Computed values

Formula  Space group  expt.  Functional  Remark  ΔEf [eV atom⁻¹]
MgTiRuIr  F-43m  -  LDA+SOC  doubtful: it includes the strain energy of another functional's geometry  -0.53
tetragonal AgAuCaGeTe4  I-4, #82  -  LDA  -  -0.30
LaZn  Imma  LaZn (Pm-3m): formation enthalpy = -59.99 kJ/mol (powder, 298 K, solution calorimetry in liquid tin)  PBEsol  -  -0.26
BiSO  I4/mmm  -  HSE06  -  -0.73
Sb4Se4ICl3  Cm  -  MACE-MPA-0+D3(BJ) (machine-learned potential)  -  -0.57
monoclinic Ba2CN2I2  C2/m, #12  -  vdW-DF-C09  -  -1.61
orthorhombic Ta3Ga  Pmmn, #59  -  PBEsol  -  -0.03
orthorhombic Ti2PtSi2  Immm, #71  -  PBEsol  -  -0.90
SnSi5C6  P1  -  LDA  -  0.39
rhombohedral GeSb2S4  R-3m, #166  -  LDA  -  -0.32
monoclinic Rb2Li2SiO4  C2/m, #12  -  PBEsol  -  -1.89
Ba3CaSe4  Cmmm  -  mBEEF  -  -2.26
ScSeCl  F-43m  -  SevenNet-0+D3(BJ) (machine-learned potential)  -  -1.81
orthorhombic Zn5Se4Te  Imm2, #44  -  PBEsol  -  -0.60
D022 NbAl3  I4/mmm  -  AM05  doubtful: it includes the strain energy of another functional's geometry  -0.43
trigonal Cd3Mn3S2Se4  P-3m1, #164  -  HSE06  not the ground state  -0.82
Ti2WC2Si  P-6m2  -  PBEsol  -  -0.67
tetragonal TaPd  P4/mmm, #123  -  rMS-RPBEl  -  -0.34
Al6P3As2Sb  P-4m2  -  r²SCAN  -  -0.59
CaAlSi  Imma  -  rVV10  doubtful: it includes the strain energy of another functional's geometry  -0.30
rhombohedral La2AgAu  R3m, #160  -  r²SCAN  -  -0.41
tetragonal Sn3Te  P4/mmm, #123  -  PBEsol  -  -0.11
tetragonal LaAg2  I4/mmm, #139  -  r²SCAN  -  -0.23
hexagonal V4AlC2P  P-6m2, #187  -  PET-OMAD-S (machine-learned potential)  -  -0.69
cubic CsRbZnTe  F-43m, #216  -  r²SCAN  -  -0.64
rhombohedral Cs3K3TeS2Se3  R3, #146  -  PET-MAD-S 1.6 (machine-learned potential)  -  -1.12
cubic KSrP  F-43m, #216  -  HSE06  doubtful: it includes the strain energy of another functional's geometry  -0.72
rhombohedral HgZn3S3Te  R3m, #160  -  r²SCAN  -  -0.64
orthorhombic Cs4Br2IClF4  Amm2, #38  -  PET-MAD-S 1.6 (machine-learned potential)  -  -2.05
trigonal CsNaMoCl6  P312, #149  -  r²SCAN+rVV10  -  -1.66
tetragonal CsInTe2  I-4m2, #119  -  MS2  doubtful: it includes the strain energy of another functional's geometry  -0.73
monoclinic ZnSnO3  C2/m, #12  -  mBEEF  doubtful: it includes the strain energy of another functional's geometry  -1.72